Compound & Space group & Method & Calculated Eg [eV] & lab value \\
\hline
LaNbO4 & P21 & DD-r²SCANH with spin-orbit coupling & 5.12 & LaNbO4 (monoclinic fergusonite, C2/c): band gap = 4.35 eV (powder, UV-vis diffuse reflectance) \\
CdK₂Cs₂P₂ & R-3m & HSE06 hybrid DFT & 1.42 & - \\
Heusler InAg₂Gd & - & r2SCAN meta-GGA & 0.00 & - \\
AgBa₂LiAs₂ & P-6m2 & HSE06 hybrid DFT & 1.08 & - \\
Y2MgCBr4 & R-3m & HSE06 hybrid DFT & 1.63 & - \\
VThB₄ & Cmmm & r2SCAN meta-GGA & 0.00 & - \\
Sc₂Ba₃O₅Te & P4/mmm & HSE06 hybrid DFT & 2.70 & - \\
Ag₃Rb₃As₂ & R-3m & r²SCAN+rVV10 & 1.53 & - \\
LaMg2I7 & P21/m & HSE06+D3 & 2.82 & - \\
Mg7HgTa4O18 & P3 & DD-r²SCANH with spin-orbit coupling & 5.84 & - \\
PbTlF₃ & R3c & HSE06 hybrid DFT & 4.67 & - \\
NaSbF6 & P312 & HSE06 hybrid DFT & 7.70 & - \\